Calculated properties

[DFT (r2SCAN)] IrPt6AuSi4 (P-43m): cell volume per atom = 15.5 Å^3/atom
[DFT (r2SCAN)] HfNbC2 (P63/mmc): magnetization M = 0.00 μ_B/atom
[r2SCAN+U] Co8O32OsS7 (P1): shear modulus = 44 GPa, Young's modulus of elasticity = 113 GPa
[DFT (r2SCAN)] As4VW (C2/m): density = 8.91 g/cm^3, decomposition energy (negative if stable) = -7 meV atom⁻¹, crystal binding energy relative to isolated atoms = 4.28 eV/atom, DOS at the Fermi level = 0.26 per eV per atom
[DFT (r2SCAN)] CHfTi2 (Cmmm): ΔHf = -0.50 eV/atom
[DFT (r2SCAN)] kalininite (Cr2S4Zn): max. atomic moment = 2.77 μB, spontaneous magnetization = 0.56 T, energy by which FM order is favored over the best competing order = 1 meV per magnetic atom [experimental value: saturation moment per atom 0.8571 μB (single crystal, in a saturating field, 1.5 K, pulsed-field magnetisation)]
[DFT (r2SCAN)] Zn4Ti3Ge3O16 (P-1): magnetization M = 0.00 μ_B/atom
[DFT (r2SCAN)] α-PbO2-type GeO2 (Pbcn): cell volume per atom = 9.2 Å^3/atom [experimental value: GeO2 (P42/mnm): volume 9.20 Å³/atom (diffraction)]
[DFT (r2SCAN)] Nb4Sn2C3 (P-3m1): magnetization M = 0.00 μ_B/atom
[a hybrid's calculation of manganese's light (HSE06 ΔSCF on r2SCAN+U's structure, scaled to measurement)] Cs2MgS4Si (P2/c): photon energy of Mn(II) emission = 1.65 eV
[DFT (r2SCAN)] Ni10Zn8PbTe2 (I4/mmm): magnetization M = 0.00 μ_B/atom
[r2SCAN+U] Mn2O12SnTi3 (Cmmm): magnetization M = 0.00 μ_B/atom
[G0W0 from r2SCAN (with r2SCAN's spin-orbit coupling added)] GeS3Si (P21/c): theoretical spin-orbit-corrected G0W0 minimum direct gap = 3.32 eV, theoretical energy of the minimum direct gap above Eg in G₀W₀ with SO coupling = 0.02 eV
[r2SCAN+rVV10] Rh3Te8(02-21) (R-3): surface formation energy = 0.79 J m⁻²
[r2SCAN+rVV10] In3Mg2(041) (Cmmm): surface formation energy = 0.67 J m⁻²
[r2SCAN+U] ordered Na0.5Li0.5CaMnV2P3O12 (P1): density = 3.61 g/cm^3, decomposition energy (negative if stable) = 25 meV atom⁻¹
[DFT (r2SCAN)] Ir11La4 (C2/m): bulk modulus B = 182 GPa
[r2SCAN+rVV10] Rb2ZnFe2Te4 (Ibam): magnetization M = 0.00 μ_B/atom
[G0W0 from r2SCAN (with r2SCAN's spin-orbit coupling added)] AuSeO3 (P-1): theoretical spin-orbit-corrected G0W0 minimum direct gap = 2.76 eV, theoretical energy of the minimum direct gap above Eg in G₀W₀ with SO coupling = 0.10 eV
[DFT (r2SCAN)] Ir15Os3W14 (Pm): bulk modulus B = 366 GPa
[DFT (r2SCAN)] Ni2P2U (I4/mmm): cell volume per atom = 14.3 Å^3/atom
[DFT (r2SCAN)] S4Sc3 (I4/mmm): bulk modulus B = 89 GPa
[DFT (r2SCAN)] In3Ni (P4/nmm): magnetization M = 0.00 μ_B/atom
[r2SCAN+rVV10] ordered RbCd0.5Zn0.5HTe (Pna21): shear modulus = 15 GPa, Young's modulus of elasticity = 37 GPa